{"formula": "potassium manganese nickel phosphide KMnNi2P2", "sg": "P-3m1", "xc": "DFT-r2SCAN", "formation energy [eV per atom]": -0.57}
{"formula": "intermetallic SmRhBi", "sg": "F-43m", "xc": "DFT-PBE", "formation energy [eV per atom]": -0.71}
{"formula": "C5H2N3Cl", "sg": "P1", "xc": "r2SCAN+D4", "formation energy [eV per atom]": 0.30}
{"formula": "NiO(OH)", "sg": "Cmc21", "xc": "DFT-HSE06", "formation energy [eV per atom]": -1.06, "experimental value": "NiO(OH) (phase not stated): formation enthalpy = -391.2 kJ/mol (298 K)"}
{"formula": "copper tin telluride Cu5Sn2Te7", "sg": "C2", "xc": "DFT-PBE", "formation energy [eV per atom]": -0.14}
{"formula": "calcium yttrium cobalt oxide CaYCo2O6", "sg": "Amm2", "xc": "DFT-r2SCAN", "formation energy [eV per atom]": -2.26}
{"formula": "intermetallic Nb2Mn3Fe", "sg": "Ama2", "xc": "DFT-r2SCAN", "formation energy [eV per atom]": -0.02}
{"formula": "potassium tetrabromopalladate(II)", "sg": "I4/mmm", "xc": "r2SCAN+rVV10", "formation energy [eV per atom]": -1.29, "experimental value": "K2PdBr4 (P4/mmm): formation enthalpy = -938.1 kJ/mol (298.15 K, National Bureau of Standards selected thermochemical value)"}